Calculated properties

Task: estimate the DFT-PBEsol result for Ag2GeTe3 [Cmc21].
Answer: volume 30.3 Å³/atom

Task: estimate the DFT (r2SCAN) result for orthorhombic InAl2As3 [Pmn21].
Answer: volume 24.6 Å³/atom

Task: estimate the DFT (r2SCAN) result for orthorhombic BaCu2P4 [Fddd].
Answer: volume 18.8 Å³/atom

Task: estimate the PET-OMAD-S (machine-learned potential) result for tetragonal ordered MgS0.8Te0.2 [I4/m].
Answer: volume 19.1 Å³/atom

Task: estimate the DFT-PBEsol result for hexagonal ScTiNi [P-62m].
Answer: volume 16.3 Å³/atom

Q: What does rev-vdW-DF2 give for 3R-WS2 [R3m]?
A: The volume is 18.0 Å³/atom.
Experiment gives WS2 (R3m) a volume of 17.74 Å³/atom (diffraction).

Q: What does PET-OMat-S (machine-learned potential) give for monoclinic Ag5CuAu [P2/m]?
A: The volume is 17.0 Å³/atom.

Task: estimate the HISS result for orthorhombic ScCo2Ga3 [Cmcm].
Answer: volume 14.3 Å³/atom